Computed values

compound & symmetry & system & method & remark & calculated band-gap energy [eV] & expt. \\
\hline
AlSiSe & #166 & - & HSE & - & 1.86 & - \\
NiS & #84 & - & HSE & - & 1.42 & NiS (hexagonal NiAs-type, low-temperature phase, P63/mmc): band gap 0.15 eV (single crystal, optical reflectivity) \\
Li$_2$Nb$_4$O$_{11}$ & #161 & - & an optimally tuned hybrid with spin-orbit coupling & - & 4.67 & - \\
AcAs & #225 & - & HSE & - & 0.42 & - \\
Li$_3$(O$_2$)F & #167 & - & HSE & - & 5.64 & - \\
Ca$_2$BAsN$_4$ & #82 & - & HSE & - & 4.68 & - \\
KLuW2O8 & C2/c & - & HSE & - & 5.07 & - \\
Hf2SnO6 & Pbcn & - & r²SCAN & - & 4.32 & - \\
NaFe$_3$(SO$_4$)$_2$(OH)$_6$ & #5 & - & r²SCAN+U & - & 2.56 & - \\
CsBe$_2$I$_5$ & #157 & - & DD-RSH-CAM with spin-orbit coupling & - & 5.81 & - \\
SO$_2$ & #41 & - & HSE & - & 4.09 & - \\
NaPbZrVO6 & R3m & start: r²SCAN & GW (G0W0 from r²SCAN) & - & 3.34 & - \\
PbSnTeSe & #160 & - & HSE & without spin-orbit coupling & 0.42 & - \\
HoAgS$_2$ & #166 & - & HSE & 4f levels left out & 2.98 & - \\
CaMg2Bi2 & P-3m1 & - & r²SCAN & - & 1.10 & - \\
Mg$_2$Nb$_2$O$_7$ & #12 & - & HSE & - & 3.92 & - \\
HgGa2Te2 & P-6m2 & - & HSE & - & 1.00 & - \\
CuPd$_4$O$_5$ & #66 & - & r²SCAN+U & - & 0.00 & - \\
Y$_{16}$O$_{21}$N$_2$ & #1 & - & HSE & - & 3.16 & - \\
LaBN$_2$ & #4 & - & r²SCAN+rVV10 & - & 2.14 & - \\
Ba$_3$ScBi$_3$ & #12 & - & HSE & - & 1.20 & - \\
Pb$_2$Bi$_2$Te$_2$Se$_3$ & #164 & - & HSE06+D3 & - & 0.48 & - \\
Ca$_3$Sc$_2$Ge$_3$O$_{12}$ & #230 & - & HSE & - & 5.50 & - \\
MgNbO$_3$ & #161 & - & HSE & - & 1.04 & - \\